Y4N2SSe2 (C2/m) by r2SCAN -> volume 22.3 Å³ per atom
cubic ScPdAuZn intermetallic (F-43m) by HSE06 -> density of states within about 0.4 eV of the Fermi level 0.387 states/eV per atom
TiWNiCu (P4mm), Zr substituting for Ti, 25% Zr by vdW-DF-cx (remark: doubtful: the average over energy may be far from the value at the Fermi level itself, and can even change the other way) -> density of states within about 0.4 eV of the Fermi level 0.881 states/eV per atom
tetradymite (Bi2Te2S) (R-3m) by DD-r2SCANH -> calculated widest gap near the Fermi level 0.791 eV, calculated gap between filled and empty levels 0.791 eV [measured: band gap 0.22 eV (polycrystal, from the Seebeck coefficient against temperature)]
trigonal CdI2 (cadmium iodide) (P-3m1), nanosheet, number of layers: 2 by rVV10 -> cleavage energy 0.29 J/m²
orthorhombic CdCu2SiS2Se2 (Fmm2), (110) surface, 8.3-Å-thick slab by PBEsol -> ionization potential 5.48 eV
hexagonal Ti4SiC2S (P-6m2), P-on-C substitution (P_C), 1 out of 8 by PBEsol -> density of states within about 0.4 eV of the Fermi level 0.378 states/eV per atom
trigonal Co4NiCu intermetallic (P3m1), Fe-on-Co substitution (Fe_Co) (site 4 of 8), with 4.17% iron by r2SCAN+rVV10 -> density of states within about 0.4 eV of the Fermi level 0.735 states/eV per atom, spin polarisation near the Fermi level -63.19 %, net spin moment of the cell 47.3 μB, largest spin moment on one atom 2.820 μB
monoclinic lead tin selenide (Pb4SnSe5) (C2/m), (100) surface, 18.6-Å-thick slab by r2SCAN-L -> ionization potential 4.32 eV
cubic cobalt nitride (Co8N) (Fm-3m), O-on-N substitution (O_N), 1 out of 4 by r2SCAN -> substitution energy -1.20 eV
monoclinic Ge3Si7C2 (Cm), N-on-C substitution (N_C) (next to 2 Ge and 2 Si), 1 out of 6 by PBEsol -> density of states within about 0.4 eV of the Fermi level 0.114 states/eV per atom
monoclinic AlGaS2Se (Cm), (010) surface, 7.5-Å-thick slab by HSE06 -> surface energy 0.34 J/m²
orthorhombic yttrium germanide (Y2Ge5) (Pmmn) by vdW-DF3-opt1 -> density of states within about 0.4 eV of the Fermi level 0.399 states/eV per atom
CaLa2Cu3 (P4/mmm) by PET-OMat-S (machine-learned potential) -> elastic constant C44 20.61 GPa, Poisson's ratio (Hill average) 0.315, longitudinal speed of sound in a polycrystal 3.429 km/s, transverse speed of sound in a polycrystal 1.782 km/s, elastic Debye temperature 206.4 K
tetragonal TiW5Al2 intermetallic (P-4m2) by WC -> calculated band gap 0.00 eV
tetragonal Ti4TaAl5 intermetallic (P4/mmm), (110) surface, 5.9-Å-thick slab by PBEsol -> density of states within about 0.2 eV of the Fermi level 1.035 states/eV per atom
Sr4SbTe2Cl (I4/mmm) by PBEsol (remark: doubtful) -> mean electron mass 0.36 electron masses
tetragonal Ti4Co intermetallic (I4/m), (100) surface, 3.5-Å-thick slab by BEEF-vdW -> calculated band gap 0.00 eV
monoclinic Ga2SSe2 (Cc) by HSE06 -> calculated widest gap near the Fermi level 2.571 eV, calculated gap between filled and empty levels 2.571 eV
monoclinic Ga2V4BC (Pm) by PBEsol -> volume 11.9 Å³ per atom
orthorhombic copper germanate (Pmma), H-on-O substitution (H_O) (3-fold site), 1 out of 18 by r2SCAN+D3(BJ) (remark: not the ground state) -> net spin moment of the cell 5 μB, largest spin moment on one atom 0.712 μB
tetragonal Mo5Cr4 intermetallic (I4/mmm) by SevenNet-l3i5 (machine-learned potential) -> shear modulus (Hill average) 59.62 GPa, Young's modulus (Hill average) 164.9 GPa, elastic constant C11 281.8 GPa, elastic constant C12 197.3 GPa, elastic constant C13 210.2 GPa, elastic constant C33 329.5 GPa
RuAl2 (Fddd), (010) surface, 12.0 Å film by HSE03 (remark: doubtful) -> work function 4.80 eV
tetragonal strontium magnesium gold germanide (Sr2MgAu4Ge3) (P-4m2), neutral Mg antisite on the Au site (Mg_Au) (site 3 of 3), 30-atom simulation cell, with respect to the elemental phases by LDA (remark: doubtful: it includes the strain energy of another functional's geometry) -> defect formation energy 1.15 eV
monoclinic lead cadmium tin sulfide (PbCdSn2S4) (Pm), neutral S-site vacancy (V_S) (next to 4 Pb and 2 Sn), supercell of 32 atoms by PBEsol0 (remark: doubtful) -> calculated widest gap near the Fermi level 0.712 eV
orthorhombic TaIr intermetallic (Pmma), As-on-Ir substitution (As_Ir) (site 1 of 2), 1 out of 12 by r2SCAN -> lattice constant a 13.81 Å, lattice constant b 2.855 Å, lattice constant c 4.830 Å, mean distance from the doped site to its 12 nearest neighbours 2.835 Å, change in volume per atom 0.068 %
wolframite-type NiMoO4 (P2/c), Pd substituting for Mo, 1 in 4 by r2SCAN -> net spin moment of the cell 6 μB, largest spin moment on one atom 1.390 μB
1T-palladium diselenide, (11-20) surface, 9.4-Å-thick slab by HSE06 -> work function 5.04 eV [measured: PdSe2 (puckered pentagonal layered, Pbca): work function 4.88 eV (film, 20 layers, Kelvin probe force microscopy)]
orthorhombic LiLaSn2 intermetallic (Cmcm), (001) surface, 11.3-Å-thick slab by r2SCAN+SOC -> work function 3.74 eV
trigonal V2Ta2CN3 (P3m1), neutral H interstitial (H_i), supercell of 32 atoms by HSE06 -> density of states within about 0.4 eV of the Fermi level 0.367 states/eV per atom
orthorhombic gallium aluminum selenide (GaAlSe3) (Cmc21), nanosheet, number of layers: 3 by rVV10 -> calculated smallest direct gap 1.566 eV
SnGe2 (I-4m2), (100) surface, 4.2 Å film, hydrogen-capped by HSE06 -> calculated smallest direct gap 1.742 eV